Computed values

1. Mn8CN [Fm-3m]: GGA-PBE (remark: doubtful) density 7.289 g cm⁻³, mean NN distance 2.029 angstrom, lattice parameter along the a axis 7.514 angstrom, average distance from the Mn site to the atoms in its nearest-neighbour shell 2.397 angstrom
2. hcp calcium metal: GGA-PBEsol atomic volume 40.8 A^3/atom [lab value: Ca (Fm-3m): volume = 43.93 Å³/atom (298 K, diffraction)]
3. BaFe2P2O8 [P-1, No. 2]: SevenNet-l3i5 (machine-learned potential) (remark: doubtful) atomic volume 13.0 A^3/atom
4. Ba2SnTiO6 [P4/mmm], +1% uniaxial strain along [100], other dimensions held: GGA-PBEsol strain-induced change in total energy 1.022 meV atom⁻¹, uniaxial stress σ (positive in tension) 2.779 GPa
5. Cu2GaAlO4 [P-3m1, No. 164], biaxially strained by +1% in the (0001) plane: MACE-MPA-0 (machine-learned potential) atomic volume 11.0 A^3/atom
6. Rb2SeCl3I3 [R3m, No. 160]: SevenNet-0 (machine-learned potential) (remark: doubtful: it relaxed to a cell whose proportions differ from the given one's by over 8%; without LO-TO splitting) maximum zone-center phonon frequency (no LO-TO splitting) 234 cm^-1
7. Hf3Zr2C2N3 [R3m]: r²SCAN average DOS within approximately ±0.2 eV of the Fermi level 0.227 states/eV per atom
8. PbGeO4 [Pmn21, No. 31]: GGA-PBEsol atomic volume 11.7 A^3/atom
9. Sc5Al2N7 [R-3m], +1% biaxial strain in the (0001) plane: PET-OMat-S (machine-learned potential) strain-induced change in total energy 3.171 meV atom⁻¹, direction-averaged in-plane stress σip (positive for tension) 4.708 GPa
10. CdHgSeTe [P3m1], -0.5% uniaxial strain along [0001]: PW91 calculated band gap 0.00 eV
11. VCoSi [F-43m, No. 216]: GGA-PBE electron effective mass 0.36 m₀
12. TaW6 [I4/mmm, No. 139], biaxially strained by +1.5% in the (001) plane: EAM (force field) atomic volume 16.4 A^3/atom
13. ordered Sn0.25Ge0.5625Si0.1875 [Cm, No. 8]: GGA-PBEsol (remark: doubtful: it includes the strain energy of another functional's geometry) formation enthalpy 0.08 eV per atom
14. stannous iodide, sheet, lattice parameters set to PbI2 values: GGA-PBE IP 5.89 eV
15. Li8SrCdB4O12 [P2/m, No. 10]: MACE-MPA-0 (machine-learned potential) lowest zone-center optical phonon frequency (negative if imaginary) 56.55 cm^-1
16. diantimony trisulfide [R-3m, No. 166]: optB88-vdW K0 42 GPa [lab value: Sb2S3 (Pnma): bulk modulus = 26.9 GPa (pressure-volume equation of state)]
17. KNbSe3 [R3m, No. 160], at 3 gigapascals: GGA-PBE calculated band gap 0.00 eV
18. RuPd2Ir3Si3 [Amm2]: GGA-PBEsol formation enthalpy -0.48 eV per atom
19. FeNiF4 [Cmmm, No. 65]: revPBE formation enthalpy -1.88 eV per atom
20. RbNbCl6, sheet: HSE06@PBE calculated Eg^dir 3.804 eV
21. MnFe2Co2Ni7 [Pmmm, No. 47]: PET-OMat-S (machine-learned potential) K0 175 GPa
22. LiAl5S8 [F-43m, No. 216]: PET-OMat-S+D3(BJ) (machine-learned potential) K0 84 GPa
23. zinc-blende GaSb [F-43m]: HSE calculated band gap 0.29 eV [lab value: band gap = 0.67 eV (direct)]
24. AuAgIn8 [C222, No. 21]: GGA-PBEsol atomic volume 24.7 A^3/atom
25. SnSe2, sheet: PBE0@PBE calculated band gap 2.08 eV
26. arsenious sulfide [P-1, No. 2], [100] axis strained uniaxially by -2.25%: GLLB-SC electron effective mass 0.78 m₀
27. TlGaSeTe [R3m, No. 160]: r2SCAN+D3(BJ) formation enthalpy -0.29 eV per atom
28. layered Li2MnO3 [C2/m, No. 12], [100] axis strained uniaxially by -0.75%: GGA-PBEsol (remark: not the ground state) net magnetization 0.50 μB per atom
29. LaFe3Si2 [P6/mmm], spins alternating (0001) planes: PW91 average DOS within approximately ±0.4 eV of the Fermi level 0.935 states/eV per atom, maximum atom-resolved spin moment 1.550 Bohr magnetons
30. HfNbCN [P4/mmm, No. 123]: rev-vdW-DF2 (remark: doubtful: it includes the strain energy of another functional's geometry) formation enthalpy -1.31 eV per atom
31. PdNi7Si8 [Pm, No. 6]: MACE-MPA-0 (machine-learned potential) atomic volume 12.4 A^3/atom
32. ScGa2Al3N6 [P3m1, No. 156]: GGA-PBEsol density 4.251 g cm⁻³, mean NN distance 1.923 angstrom, lattice parameter along the a axis 3.192 angstrom, cell parameter along the c axis 15.47 angstrom, average Sc-site bond length (4 nearest neighbors) 2.032 angstrom